Computed values

PBEsol gives Zn₂Cs₂AsSb [P6̄m2] (remark: without LO-TO splitting) a highest optical phonon frequency at Γ of 218 cm⁻¹.
Measurements on unstrained Ca3WO6 (P21/c) find a highest zone-centre phonon of 810 cm⁻¹ (polycrystal, Raman). r²SCAN predicts that Ca3WO6 [C2/m] (+3% uniaxial strain along [100], other dimensions held) (remark: without LO-TO splitting) has a highest optical phonon frequency at Γ of 807 cm⁻¹.
HSE06 predicts that In₂AgAsS₂ [I4̄m2] (at a pressure of 4 GPa) (remark: without LO-TO splitting) has a highest optical phonon frequency at Γ of 320 cm⁻¹.
HSE06 gives Sn₂Pb₂SeTe₃ [R3m] ((0001) in-plane biaxial strain of +1%) (remark: doubtful: the cells may differ in a second way, such as a distortion that only some of them made, so their differences needn't come from the stated change; without LO-TO splitting) a highest optical phonon frequency at Γ of 138 cm⁻¹.
PBEsol gives AlIn₂Sb₃ [P3m1] (remark: without LO-TO splitting) a highest optical phonon frequency at Γ of 306 cm⁻¹.
HSE06 predicts that PbBr₂ [Fm3̄m] (remark: without LO-TO splitting) has a highest optical phonon frequency at Γ of 112 cm⁻¹.
BEEF-vdW predicts that Cs2CdSnBr6 [Fm-3m] (remark: without LO-TO splitting) has a highest optical phonon frequency at Γ of 153 cm⁻¹.
r²SCAN gives SrBi2In2O7 [R32] (remark: without LO-TO splitting) a highest optical phonon frequency at Γ of 764 cm⁻¹.
Measurements on CuGaS2 (chalcopyrite, I-42d) find a highest zone-centre phonon of 372 cm⁻¹ (Raman spectroscopy). PBEsol gives CuGaS2 [P63/mmc] (remark: without LO-TO splitting) a highest optical phonon frequency at Γ of 460 cm⁻¹.
PBEsol predicts that Rb2H2S [C2/c] (on the lattice of K2H2S) (remark: without LO-TO splitting) has a highest optical phonon frequency at Γ of 3961 cm⁻¹.
r2SCAN+rVV10 gives GeSe₂ [P6₃mc] ((0001) in-plane biaxial strain of -4.5%) (remark: without LO-TO splitting) a highest optical phonon frequency at Γ of 310 cm⁻¹.
In the lab, unstrained CaV2O6 (C2/m) shows a highest zone-centre phonon of 958 cm⁻¹ (powder, Raman spectroscopy). PBEsol predicts that CaV2O6 [C2/m] (-4.5% biaxial strain in the (001) plane) (remark: without LO-TO splitting) has a highest optical phonon frequency at Γ of 999 cm⁻¹.
PET-OMAD-S (machine-learned potential) predicts that Au₂AgY [P4/mmm] (remark: without LO-TO splitting) has a highest optical phonon frequency at Γ of 154 cm⁻¹.
LDA predicts that WO₂ [Fm3̄m] (remark: without LO-TO splitting) has a highest optical phonon frequency at Γ of 568 cm⁻¹.
When HgTe (zinc blende, F-43m) is measured, the highest zone-centre phonon is 116 cm⁻¹ (film, 1.5 K, resonant Raman scattering). BEEF-vdW gives HgTe [F-43m] (remark: without LO-TO splitting) a highest optical phonon frequency at Γ of 91 cm⁻¹.
rigid-ion Morse (force field) predicts that Ba2SiGeO6 [P21] (remark: without LO-TO splitting) has a highest optical phonon frequency at Γ of 954 cm⁻¹.
PBEsol gives PbTe₃ [P4/mmm] (remark: without LO-TO splitting) a highest optical phonon frequency at Γ of 133 cm⁻¹.
r²SCAN predicts that Ga2SiS [I-42d] (+2% uniaxial strain along [100]) (remark: without LO-TO splitting) has a highest optical phonon frequency at Γ of 408 cm⁻¹.
HSE06 gives NiAgMo₆ [Pm3̄] (remark: without LO-TO splitting) a highest optical phonon frequency at Γ of 260 cm⁻¹.
PBEsol predicts that W₂SrBa₂O₉ [R3̄m] (remark: without LO-TO splitting) has a highest optical phonon frequency at Γ of 871 cm⁻¹.
r²SCAN gives ordered In₀.₄Al₀.₆N [I4̄m2] (remark: without LO-TO splitting) a highest optical phonon frequency at Γ of 768 cm⁻¹.
MACE-MPA-0 (machine-learned potential) gives YScO₂ [R3̄m] (remark: without LO-TO splitting) a highest optical phonon frequency at Γ of 566 cm⁻¹.
r²SCAN predicts that Sn₂Ge₇Si₃ [P3m1] (remark: without LO-TO splitting) has a highest optical phonon frequency at Γ of 452 cm⁻¹.
PBEsol predicts that Mn₂EuSb₂ [P3m1] (remark: without LO-TO splitting) has a highest optical phonon frequency at Γ of 231 cm⁻¹.